Calculated properties

[PBEsol] ScSbO4 (space group I41/amd): bulk modulus = 149 GPa
[SevenNet-l3i5 (machine-learned potential)] HfO4V (space group I4_1md, #109): bulk modulus = 182 GPa
[PBEsol] Bi2O2S (space group I4/mmm, #139): bulk modulus = 93 GPa
[PBE] rock-salt LaN: bulk modulus = 122 GPa [experimental value: bulk modulus 135.5 GPa (powder, high-pressure XRD)]
[r2SCAN+D3(BJ)-ATM] rock-salt CTa: bulk modulus = 346 GPa [experimental value: bulk modulus 344 GPa (room-temperature experiment of Brown et al. 1966)]
[PET-OMat-S (machine-learned potential)] Co2PdPt (space group Cmmm, #65): bulk modulus = 154 GPa
[PBE] GeLi3 (space group Fm-3m, #225): bulk modulus = 33 GPa
[LDA+U] HgF2 (space group Fm-3m): bulk modulus = 120 GPa [experimental value: bulk modulus 94.4 GPa (powder, high-pressure X-ray diffraction)]
[SevenNet-l3i5 (machine-learned potential)] La2YAl3O9 (space group P-3m1): bulk modulus = 198 GPa
[PBEsol] Hg2Li4NiSn (space group R3m, #160): bulk modulus = 66 GPa
[PBEsol] Y3GaP4 (space group Pm-3m): bulk modulus = 86 GPa
[LDA] Al2N4ScY (space group P2/m, #10): bulk modulus = 226 GPa
[PET-MAD-S 1.6+D3(BJ) (machine-learned potential)] AlInN8Y6 (space group C2/m, #12): bulk modulus = 164 GPa
[PBE] AlGaSb2 (space group P-4m2, #115): bulk modulus = 47 GPa
[PET-OMat-S (machine-learned potential)] CdZn2Te3 (space group C222): bulk modulus = 43 GPa
[PBEsol] Mo (space group Im-3m, #229): bulk modulus = 279 GPa [experimental value: bulk modulus 272.5 GPa (bcc)]